DFT-HSE06 gives ordered Hg0.5Cd0.25Zn0.25Te (R3m) a computed band gap of 0.62 eV.
DFT-HSE06 predicts that Tl2S (Fd-3m) has a computed least direct gap of 0.75 eV and a computed band gap with spin-orbit coupling of 0.64 eV. As measured, Tl2S (R-3) has a band gap of 1.0 eV (approximate) and a band gap of 1.2 eV.
DFT-r2SCAN predicts that InZr3N5 (Cmcm) has a formation energy of -1.33 eV/atom.
DFT-r2SCAN gives Ta9Bi2N4 (P-3) a computed band gap of 0.00 eV.
r²SCAN+rVV10 gives ZnAlPSe (Pmn2_1) a volume of 21.3 Å³/atom.
DFT-r2SCAN gives SrGeO3 (P-1) a computed band gap of 4.13 eV. In experiments on SrGeO3 (cubic perovskite, Pm-3m), the band gap is 2.7 eV.
r²SCAN+rVV10 predicts that Mg10(CN2)9BrCl (P2/m) has a density of 2.61 g/cm³, an energy above competing phases of 21 meV/atom and a cohesive energy of 5.39 eV/atom.
r²SCAN+rVV10 predicts that Gd3Al4Si2O4N7 (P4bm) has a formation energy of -2.19 eV/atom.
DFT-r2SCAN gives Rh (P63/mmc) a density of 12.44 g/cm³, an energy above competing phases of 15 meV/atom, a cohesive energy of 5.43 eV/atom and a states at Fermi level of 1.30 per eV per atom. In the lab, Rh (Fm-3m) shows a cohesive energy of 5.76 eV per atom (sublimation enthalpy). In the lab, Rh (fcc, Fm-3m) shows a density of 12.44 g/cm³ (293 K).
DFT-r2SCAN gives Ca9As2Se6 (Cmcm) a shear modulus of 20 GPa and a Young's modulus of 51 GPa.
r²SCAN+rVV10 gives NbSe2 (P-62c) an exfoliation energy of 18.1 meV/Å².
DFT-r2SCAN predicts that the NH4AgZn2F6(010) surface (Pmn2_1) has a surface energy of 0.45 J/m2.